Simulation summary

Task: estimate the r2SCAN and r2SCAN+rVV10 result for MgGa2SnAs4 [I-42m].
Answer: static dielectric constant 13.3

Task: estimate the r2SCAN and r2SCAN+rVV10 result for Ba2ScInS5 [Cmc2_1].
Answer: static dielectric constant 13.9

Task: estimate the DFT (r2SCAN) result for Ba2LaNbO6 [C2/m].
Answer: static dielectric constant 47.8
When it is measured, the static permittivity is 45 (Hakki-Coleman resonator).

Q: What does r2SCAN and r2SCAN+rVV10 give for Ga2GeTe [I-42d]?
A: The static dielectric constant is 16.1.

Task: estimate the r2SCAN+U and HSE06 result for CuMn2(PO4)2 [P-1].
Answer: static dielectric constant 7.1

Task: estimate the r2SCAN+rVV10 and HSE06 result for C16H8Cl2N6NiO4 [P-1].
Answer: static dielectric constant 4.3

Task: estimate the DFT (r2SCAN) result for apatite-type Sr5(AsO4)3Cl.
Answer: static dielectric constant 10.1

Q: What does DFT (r2SCAN) give for Ga3AlP4 [P-43m]?
A: The static dielectric constant is 10.9.